Calculated properties

TiNbC2(110) slab (P4/mmm), 6.6 Å thick layer
functional: PBEsol
workfunction: 3.77 eV

Li2AgSn(110) slab (F-43m), 4.7 Å thick layer
functional: PBEsol
workfunction: 3.83 eV

W3GeSi5(010) slab (Fmm2), 20.5 Å thick layer
functional: r2SCAN+SOC
workfunction: 4.24 eV

hexagonal close-packed lanthanum metal(10-10) slab, 9.5 Å thick layer
functional: revPBE+D3(BJ)
workfunction: 2.93 eV
lab value: La (α, hexagonal, P63/mmc): work function 3.5 eV

Ni, (0001) film, about 12 Å thick, with Au for the outermost Ni
functional: PBEsol
workfunction: 5.10 eV

HfNb3N4(100) slab (Imm2), 4.5 Å thick layer
functional: r²SCAN
workfunction: 3.96 eV

B2 VFe(110) slab, 8.0 Å thick layer
functional: r²SCAN
remark: doubtful
workfunction: 4.43 eV

AlSb (aluminium antimonide) (R-3m), atomically thin sheet, N = 3 layers
functional: LDA
workfunction: 4.35 eV
lab value: AlSb (zincblende, F-43m): work function 4.86 eV

PtPdSi(100) slab (I-4m2), 10.1 Å thick layer
functional: PBE
workfunction: 5.03 eV

TaCo2Cu(11-20) slab (P3m1), 8.0 Å thick layer
functional: PBEsol
workfunction: 4.46 eV

Mo2GeSi3 (Amm2), (010) surface, 4.6 Å film
functional: PW91
workfunction: 4.47 eV

orthorhombic MnP (Pnma), (001) surface, 11.7 Å film
functional: PBE
workfunction: 4.92 eV

Ca2PtZn(010) slab (Amm2), 4.2 Å thick layer
functional: PBEsol
workfunction: 2.66 eV

delta-TiH2 (Fm-3m), (110) surface, 7.8 Å film
functional: r²SCAN
workfunction: 3.09 eV

NiCu2Al3(10-10) slab (P-3m1), 3.6 Å thick layer
functional: PBEsol
workfunction: 4.14 eV

TiCrCN(11-20) slab (R3m), 7.4 Å thick layer
functional: PBEsol
remark: not the ground state
workfunction: 3.99 eV

tetragonal tungsten monoboride(110) slab, 6.6 Å thick layer
functional: r²SCAN
workfunction: 4.59 eV

ZnSnO3 (zinc tin trioxide), (001)-oriented slab, approximately 12 Å thick, with Se on the outermost O sites
functional: r²SCAN
remark: doubtful
workfunction: 4.87 eV

MnAlGe (manganese aluminum germanide), (100)-oriented slab, approximately 10 Å thick, with Fe on the outermost Mn sites
functional: PBE
workfunction: 4.51 eV

InLiO(110) slab (P4/mmm), 6.4 Å thick layer
functional: PBEsol
workfunction: 3.91 eV

Ir2Al9 (P21/c), (001) surface, 4.4 Å film
functional: RPBE
workfunction: 4.30 eV

bcc molybdenum(110) slab, 15.4 Å thick layer
functional: PBE
workfunction: 4.23 eV
lab value: work function 4.95 eV ((110) face)

Nb3VN4(11-20) slab (P-6m2), 5.8 Å thick layer
functional: r²SCAN
workfunction: 3.86 eV

NbS2 (niobium disulphide) (I41/amd), (001) facet, 11.9 Å thick layer
functional: r²SCAN
workfunction: 5.20 eV

MgAlB4 (Immm), (100) surface, 9.1 Å film
functional: r2SCAN+D3(BJ)
workfunction: 4.68 eV

ThRh2Si2(100) slab (I4/mmm), 8.1 Å thick layer
functional: r²SCAN
workfunction: 4.08 eV

TiCrBr6, atomically thin sheet
functional: LDA
workfunction: 5.27 eV

CuAlSe2 (copper aluminium diselenide) (Amm2), atomically thin sheet, N = 2 layers
functional: LDA+SOC
remark: doubtful
workfunction: 4.72 eV

BiNbSe4, sheet
functional: HSE06
workfunction: 5.68 eV

L12 Pt3Mn(111) slab, 11.3 Å thick layer
functional: PBE
workfunction: 5.17 eV

Ag, (0001) film, about 7 Å thick, with Cu for the outermost Ag
functional: WC
remark: doubtful
workfunction: 4.77 eV

HfSeTe (P3m1), atomically thin sheet, N = 5 layers
functional: PBEsol
workfunction: 4.95 eV